DFT results

ScZnAlO4 in R3m, +1% biaxial strain in the (0001) plane by HSE06 => calculated energy gap 5.1 eV
InN (indium mononitride) in P-6m2, initial space group P-6m2 by PBE+D3(BJ) => cell volume per atom 16 Å^3/atom [experiment: InN (P63mc): volume 15.39 Å³/atom (diffraction)]
TiNb3Co4 in P4/mmm, +1% biaxial strain in the (001) plane by PBE => cell volume per atom 14 Å^3/atom
Fe2AsCl in P-6m2 by PET-OMat-S (machine-learned potential) => min. optical phonon freq. at Γ (imag. as negative) -83.35 1/cm
GaAl2Sb3 in Imm2, -1% uniaxial strain along [010] by HSE06@PBE => calculated energy gap 1.2 eV
ZrTiN$_{2}$Br$_{2}$ in Pmm2 by PET-OMAD-S+D3(BJ) (machine-learned potential) => cell volume per atom 19 Å^3/atom
Al$_{3}$P$_{2}$As in P3m1 by PBEsol => C13 43.67 GPa, C33 157.6 GPa, C44 38.37 GPa, Poisson's ratio (Hill) 0.273, empirical Vickers hardness estimate 6.589 GPa, longitudinal wave velocity of the polycrystalline aggregate 7.024 km/s
Ca$_{2}$ZrTiO$_{6}$ in P4/mmm by rigid-ion Morse (force field) => cell volume per atom 13 Å^3/atom
Li2MgGeO4 in C2/m by PBEsol => G$_{VRH}$ 71.46 GPa, VRH-averaged elastic modulus E 177.1 GPa
Zn$_{2}$SSe in R3m, uniaxial strain ∥ [0001]: +0.8% by HSE06@PBE => calculated direct band gap 2.532 eV
wurtzite ZnS in P63mc by PBE => cell volume per atom 20 Å^3/atom [experiment: volume 19.81 Å³/atom (diffraction)]
SrAl$_{4}$ in I4/mmm, (100) biaxial strain, ε = -0.8% by LDA => cell volume per atom 21 Å^3/atom
AgScO$_{2}$ in R-3m, at the lattice parameters of AgInO$_{2}$ by PBE => min. optical phonon freq. at Γ (imag. as negative) 92.93 1/cm
hcp Y in P63/mmc by MEAM (force field) (remark: without LO-TO splitting) => highest optical phonon frequency at Γ 139 1/cm
HfTa$_{2}$C$_{3}$ in Immm, +2.25% biaxial strain in (001), no Poisson relaxation by SevenNet-l3i5 (machine-learned potential) => E(ε) − E(0) 24.26 meV atom⁻¹, average in-plane stress (tensile positive) 14.22 GPa
beta-LiAl in Fd-3m, -1.5% biaxial strain in the (001) plane by revPBE => min. optical phonon freq. at Γ (imag. as negative) 271.0 1/cm
IrCu$_{3}$Al$_{8}$ in C222, (001) biaxial strain, ε = +2% by PW91 => density of states within about 0.4 eV of the Fermi energy 0.404 states/eV per atom
LaTe$_{3}$ (lanthanum tritelluride) in Cmcm, uniaxial strain ∥ [010]: +1% by LDA => density of states within about 0.2 eV of the Fermi energy 0.263 states/eV per atom, E(ε) − E(0) 0.433 meV atom⁻¹, axial stress under uniaxial loading (tensile positive) 0.453 GPa
Cd$_{5}$HgTe$_{6}$ in P-3m1 by MACE-MPA-0 (machine-learned potential) => min. optical phonon freq. at Γ (imag. as negative) -34.76 1/cm
HfZr3O8 in Pmm2 by MACE-MPA-0 (machine-learned potential) => cell volume per atom 12 Å^3/atom
rock-salt stannous sulfide by AM05 => cell volume per atom 24 Å^3/atom [experiment: volume 24.39 Å³/atom (diffraction)]
NaEuZn$_{2}$ in P4/mmm by SevenNet-l3i5 (machine-learned potential) (remark: not the ground state; without LO-TO splitting) => highest optical phonon frequency at Γ 131 1/cm
TiSiO$_{4}$ (titanium orthosilicate) in Cmmm by WC => electron effective mass 0.80 mₑ
cubic perovskite barium metatitanate, at the lattice parameters of PbTiO$_{3}$ by r2SCAN => calculated direct band gap 2.314 eV [experiment: unstrained BaTiO3 (Pm-3m): band gap 3.41 eV (thermal gap from high-temperature equilibrium conductivity (above 600 C), conductivity minimum vs PO2)]
SnGeSi in Imm2 by GFN1-xTB (tight binding) => cell volume per atom 26 Å^3/atom
Cs (caesium) in Fm-3m by PBEsol => ρ 2.014 g/cc, average distance from each atom to its closest neighbor 5.371 angstrom, lattice parameter along the a axis 7.596 angstrom, avg. NN distance at the Cs site (12 neighbors) 5.371 angstrom [experiment: Cs (bcc, Im-3m): density 1.87 g/cm³ (298 K)]
FeCo$_{9}$ in Amm2, external pressure of 3 GPa by PBE => density of states within about 0.2 eV of the Fermi energy 0.921 states/eV per atom, spin polarization P close to the Fermi level -64.35 %, maximum atom-resolved spin moment 2.476 μB
HfSn$_{2}$SSe$_{5}$, 2D slab, +1% uniaxial strain along the shortest lattice vector by PBE => lattice parameter along the a axis 3.845 angstrom, unit-cell edge length b 19.87 angstrom, average distance from each atom to its closest neighbor 2.682 angstrom, thickness between the outermost atoms 3.213 angstrom, minimum first-shell distance around Sn 2.625 angstrom, first-shell Sn bond distance (max.) 2.777 angstrom
In$_{4}$GaAl$_{2}$P$_{7}$ in R3m, external pressure of 0.5 GPa by PBEsol => lattice parameter along the a axis 4.019 angstrom, lattice parameter c 69.05 angstrom, ρ 4.125 g/cc, average distance from each atom to its closest neighbor 2.419 angstrom, minimum first-shell distance around Al 2.350 angstrom, first-shell Al bond distance (max.) 2.423 angstrom
Cd3Mg in R-3m by LAK => cell volume per atom 24 Å^3/atom [experiment: Cd3Mg (P63/mmc): volume 21.22 Å³/atom (diffraction)]
SnGeBi$_{4}$Te$_{8}$, 2D slab, uniaxially strained in-plane by +1%, normal to a shortest lattice vector by PET-OMAD-S (machine-learned potential) => E(ε) − E(0) 0.356 meV atom⁻¹, uniaxial stress as force per unit width (positive for tension) 0.493 N/m
ZrSnSe$_{4}$, 2D slab, at the lattice parameters of TiSnSe$_{4}$ by PBEsol => workfunction 5.7 eV